Q: What does DFT-LDA give for Sb4Se3Te3 (space group Cm, #8)?
A: The mean atomic volume is 28.4 Å³/atom.

Q: What does DFT (PBE) give for tungsten titanium oxide (WTiO4) (space group Cmmm, #65) (+3% uniaxial strain along [010])?
A: The mean atomic volume is 11.3 Å³/atom.

Task: estimate the DFT (PBEsol) result for scandium tantalum hydride (ScTaH2) (space group Pmmm, #47).
Answer: mean atomic volume 11.2 Å³/atom

Task: estimate the r2SCAN meta-GGA result for titanium silicide (TiSi) (space group Cmmm, #65).
Answer: mean atomic volume 14.4 Å³/atom

Q: What does DFT (PBE) give for GeSi7 (space group P-43m, #215) (-2.4% biaxial strain in the (001) plane)?
A: The mean atomic volume is 20.3 Å³/atom.

Q: What does r2SCAN meta-GGA give for Sr3SiS (space group P3m1, #156)?
A: The mean atomic volume is 35.1 Å³/atom.

Task: estimate the PBE+D3(BJ) result for calcium cadmium tin chloride (Ca2CdSnCl8) (space group P4mm, #99).
Answer: mean atomic volume 27.3 Å³/atom

Q: What does DFT (PBEsol) give for sodium lithium niobium oxide (NaLiNb2O6) (space group R3, #146) (-1% biaxial strain in the (0001) plane)?
A: The mean atomic volume is 11.2 Å³/atom.

Task: estimate the PW91 result for chromium molybdenum oxide (Cr2MoO9) (space group Cmmm, #65).
Answer: mean atomic volume 13.6 Å³/atom

Task: estimate the DFT (PBEsol) result for Au4PO4I (space group C2/m, #12).
Answer: mean atomic volume 16.8 Å³/atom

When unstrained ZnO (P63mc) is measured, the volume is 11.90 Å³/atom (293 K, diffraction).
Q: What does Tersoff (force field) give for wurtzite ZnO (space group P63mc) (+0.75% uniaxial strain along [11-20])?
A: The mean atomic volume is 11.8 Å³/atom.

Task: estimate the DFT (PBEsol) result for Ta2HfSi6 (space group C222).
Answer: mean atomic volume 14.8 Å³/atom

Q: What does DFT (PBE) give for antiperovskite Sr3SnO (space group Pm-3m) (-1% uniaxial strain along [110])?
A: The mean atomic volume is 27.6 Å³/atom.

Task: estimate the PBE+SOC result for silver copper iodide (AgCuI2) (space group P3m1, #156).
Answer: mean atomic volume 32.0 Å³/atom

Q: What does DFT (PBE) give for HfSi5C4Ge2 (space group Pmm2, #25)?
A: The mean atomic volume is 14.6 Å³/atom.

Measurements on SiO2 (P41212) find a volume of 14.36 Å³/atom (301 K, diffraction).
Task: estimate the MACE-MPA-0 (machine-learned potential) result for α-cristobalite SiO2.
Answer: mean atomic volume 15.5 Å³/atom

Q: What does DFT (PBE) give for hafnium tungsten nitride (Hf2W3N5) (space group I4/mmm, #139)?
A: The mean atomic volume is 10.9 Å³/atom.

Task: estimate the PET-MAD-S 1.6 (machine-learned potential) result for Ga2NP (space group P-4m2) (-2.4% uniaxial strain along [100]).
Answer: mean atomic volume 15.3 Å³/atom

Q: What does DFT (PBEsol) give for Cd3B2Ge3C2 (space group P-6m2, #187)?
A: The mean atomic volume is 15.3 Å³/atom.

Task: estimate the GFN1-xTB (tight binding) result for Ge9Si2C5 (space group Pm, #6) (at 4 GPa).
Answer: mean atomic volume 16.8 Å³/atom

Task: estimate the DFT (PBEsol) result for the Hg-Sn-Bi compound HgSnBi2 (space group R3m, #160).
Answer: mean atomic volume 37.6 Å³/atom

Q: What does r2SCAN meta-GGA give for strontium aluminum tantalum oxide (Sr2AlTaO6) (space group P4/mmm, #123) (+0.5% biaxial strain in the (001) plane)?
A: The mean atomic volume is 12.2 Å³/atom.

Task: estimate the r2SCAN meta-GGA result for KNiPS4 (space group P42/mnm, #136) (+2% biaxial strain in the (001) plane).
Answer: mean atomic volume 27.2 Å³/atom

When CoPb2TeO6 (Fm-3m) is measured, the volume is 12.82 Å³/atom (diffraction).
Task: estimate the PET-OMat-S (machine-learned potential) result for CoPb2TeO6 (space group Fm-3m, #225) (remark: not the ground state).
Answer: mean atomic volume 13.3 Å³/atom

In experiments on unstrained BiSBr (Pnma), the volume is 26.00 Å³/atom (diffraction).
Task: estimate the PET-OMAD-S+D3(BJ) (machine-learned potential) result for demicheleite-(Br) (BiSBr) (space group Pnma, #62) (-4.5% biaxial strain in the (100) plane).
Answer: mean atomic volume 23.6 Å³/atom

Q: What does PET-OMAD-S (machine-learned potential) give for PbSnSTe (space group R3m, #160)?
A: The mean atomic volume is 28.3 Å³/atom.

Task: estimate the DFT (PBE) result for ruthenium cobalt silicide (RuCoSi4) (space group R-3m, #166).
Answer: mean atomic volume 14.1 Å³/atom

Q: What does r2SCAN meta-GGA give for indium gallium arsenide (InGa3As4) (space group Amm2, #38)?
A: The mean atomic volume is 24.2 Å³/atom.

Q: What does DFT (PBEsol) give for indium gallium arsenide (In2GaAs3) (space group P3m1, #156)?
A: The mean atomic volume is 26.4 Å³/atom.

Task: estimate the CHGNet 0.3.0 (machine-learned potential) result for barium nickel arsenide (BaNi2As2) (space group I4/mmm, #139) (at 20 GPa).
Answer: mean atomic volume 16.3 Å³/atom

Q: What does DFT-LDA give for GaAlAsBi (space group I212121)?
A: The mean atomic volume is 26.1 Å³/atom.

Q: What does SevenNet-l3i5 (machine-learned potential) give for lanthanum silicide (La3Si2) (space group P4/mbm, #127)?
A: The mean atomic volume is 28.0 Å³/atom.